Task: estimate the HISS result for hexagonal MoN₂Zn(11-20) surface (P6₃/mmc, hexagonal) (film 5.8 angstroms in thickness).
Answer: calculated bandgap 1.08 eV

Task: estimate the vdW-DF-cx result for monoclinic BaCaO₃Pd (C2/c, monoclinic) (remark: doubtful: the gap is so narrow that the bands may be crossed or inverted).
Answer: calculated bandgap 0.02 eV

Task: estimate the TM result for tetragonal In₃Rb₂ (I4/mmm, tetragonal).
Answer: calculated bandgap 0.21 eV

Q: What does r²SCAN give for the (11-20) surface of Cr2GaC (R-3m) (8.5 Å film)?
A: The calculated bandgap is 0.00 eV.
In the lab, bulk Cr2GaC (Cr2AlC type, P63/mmc) shows a band gap of 0 eV (a metal, no gap).

Task: estimate the r²SCAN result for the (010) surface of FeSbSe (P21/c) (12.1 Å film).
Answer: calculated bandgap 0.18 eV

Task: estimate the HISS result for a (100) thin film of CdPb₄Te₅ (~8 Å thick ({322} of the parent cubic lattice), outermost Te replaced by Se).
Answer: calculated bandgap 0.97 eV

Q: What does HSE06 give for tetragonal ordered PbSe₀.₅Te₀.₅ (P4/nmm, tetragonal)?
A: The calculated bandgap is 0.81 eV.
Experiment gives PbSe0.5Te0.5 (alloy, Fm-3m) a band gap of 0.3 eV (300 K, optical gap).

Task: estimate the HSEsol result for tetragonal Fe₃Mn₂Ni₂Pd₃(110) surface (P4mm, tetragonal) (film 5.7 angstroms in thickness) (remark: not the ground state).
Answer: calculated bandgap 0.00 eV

Task: estimate the HSE06 result for tetragonal Ge₂Si₂TaW(110) surface (P4/mmm, tetragonal) (film 6.9 angstroms in thickness).
Answer: calculated bandgap 0.00 eV

Task: estimate the HSE06 result for rhombohedral GaMgNiSr(11-20) surface (R3m, rhombohedral) (film 4.2 angstroms in thickness).
Answer: calculated bandgap 0.00 eV

Task: estimate the r²SCAN result for TbNi2Si2 (I4/mmm).
Answer: calculated bandgap 0.00 eV

Q: What does HSE06 give for monoclinic ordered PdSe₀.₅S₁.₅(100) surface (P2₁, monoclinic) (film 5.8 angstroms in thickness)?
A: The calculated bandgap is 1.65 eV.